Computed values

* AlNiTlF6 (space group P312), +1.2% biaxial strain in the (0001) plane: mTASK highest spin magnetic moment among all atomic sites 1.824 μ_B
* Sn4Ni3 (space group C2/m): N12 cell volume per atom 17 Å^3/atom; vs measured: volume 17.86 Å³/atom (diffraction)
* ZnMnF4 (space group C2/c): r2SCAN meta-GGA effective mass of electrons 0.47 m0
* SiCl2F3I (space group Cmce), at 2 GPa: r2SCAN+D3(BJ) longest Cl–X distance (X = first-shell neighbor) 2.508 Å, ΔV/V0 -11.14 %
* SnTaSi6C4Ge4 (space group Amm2): r2SCAN meta-GGA formation enthalpy 0.3 eV atom⁻¹
* BiSn2Au4Sb (space group Fmmm): rMS-RPBEl near-Fermi-level density of states (DOS, window half-width ≈ 0.4 eV) 0.457 states/eV per atom
* C7H16F3NO3S (space group P-1), at 0.5 GPa: r2SCAN+D3(BJ) cell volume per atom 9 Å^3/atom; vs measured: C7H16F3NO3S (P-1) at ambient pressure: volume 10.01 Å³/atom (173 K, diffraction)
* Nb8Fe (space group I4/mmm): OFR2 near-Fermi-level density of states (DOS, window half-width ≈ 0.2 eV) 0.994 states/eV per atom
* InCuBr4 (space group C2/m): HSE06 hybrid DFT (remark: doubtful: the differences between the cells may be largely numerical noise or rounding) calculated bandgap 1.0 eV
* Ni4TiZrHfAs3P (space group Pm): GGA-PBEsol (remark: doubtful: the average over energy may be far from the value at the Fermi level itself, and can even change the other way) near-Fermi-level density of states (DOS, window half-width ≈ 0.4 eV) 0.411 states/eV per atom
* Ge5Si10C (space group P3m1), -1% biaxial strain in the (0001) plane: rMS-RPBEl near-Fermi-level density of states (DOS, window half-width ≈ 0.4 eV) 0.055 states/eV per atom
* stillwellite-type lead borophosphate: LC-ωPBE strong-absorption edge at α = 10 × 10⁴ cm⁻¹ 11.59 eV, reflectance at 589 nm 5.271 %, 589 nm refractive index 1.596, absorption index k at 589 nm 0.000, 193 nm refractive index 1.670, absorption index k at 193 nm 0.000